AlB2-type MgB2 (P6/mmm), -1% uniaxial strain along [11-20]
functional: r²SCAN
ρ(300 K): 6.4 μΩ cm
experiment: unstrained MgB2 (P6/mmm): resistivity 14.4 μΩ cm (polycrystal, 300 K, fully dense, minor MgO, four-probe)

Ru-Cu compound RuCu (P$\bar{6}$m2), using the RuIr cell parameters
functional: LDA
density of states within about 0.2 eV of the Fermi energy: 1.355 states/eV per atom
avg. Fermi velocity v$_F$: 3.432 10⁵ m/s

HfTa$_2$C$_3$ (hafnium tantalum carbide) (P$\bar{3}$m1)
functional: GGA-PBEsol
density of states within about 0.2 eV of the Fermi energy: 0.268 states/eV per atom
modulus of rigidity (Hill average): 226.5 GPa
VRH Young's modulus: 547.1 GPa
elastic stiffness constant C$_{11}$: 599.7 GPa
elastic stiffness constant C$_{12}$: 147.6 GPa
elastic stiffness constant C$_{13}$: 187.8 GPa

Tc (Fm-3m)
functional: rVV10
B$_0$: 285 GPa
experiment: Tc (P63/mmc): bulk modulus 281 GPa

PbCdSe2 (R-3m)
functional: LDA
ΔH$_f$: -0.49 eV per atom

CsCl-type TaMo
functional: GGA-PBE
density of states within about 0.4 eV of the Fermi energy: 0.719 states/eV per atom
ΔH$_{mix}$ from the Im$\bar{3}$m end members Mo and Ta: -189.8 meV/atom

rhombohedral perovskite potassium metaniobate
functional: WC
V/N: 12.9 Å^3/atom
experiment: KNbO3 (P4mm): volume 12.98 Å³/atom (diffraction)

lanthanum dialuminide (LaAl$_2$) (Fd$\bar{3}$m), using the CaAl$_2$ cell parameters
functional: LDA
theoretical bandgap: 0.00 eV
experiment: unstrained LaAl2 (Fd-3m): band gap 0 eV (a metal, no gap)

titanium monoaluminide (TiAl) (P2/m)
functional: r²SCAN
mean bond length between the Ti site and its 12 nearest neighbours: 2.882 Å

hcp hafnium metal (P6$_3$/mmc)
functional: GGA-PBEsol
density of states within about 0.2 eV of the Fermi energy: 0.794 states/eV per atom
avg. Fermi velocity v$_F$: 3.542 10⁵ m/s
modulus of rigidity (Hill average): 55.61 GPa
VRH Young's modulus: 143.7 GPa
elastic stiffness constant C$_{11}$: 189.4 GPa
elastic stiffness constant C$_{12}$: 76.51 GPa
experiment: shear modulus 55.8 GPa (polycrystal average from elastic constants), Young's modulus 137.9 GPa (typical value, varies with source and treatment), C11 188.1 GPa (hexagonal, single crystal, 298 K), C12 77 GPa

cubic aluminum monophosphide, P = 3 GPa
functional: GGA-PBEsol
V/N: 19.8 Å^3/atom

B$_4$SbP$_3$ (P$\bar{4}$3m)
functional: GGA-PBEsol
theoretical bandgap: 0.80 eV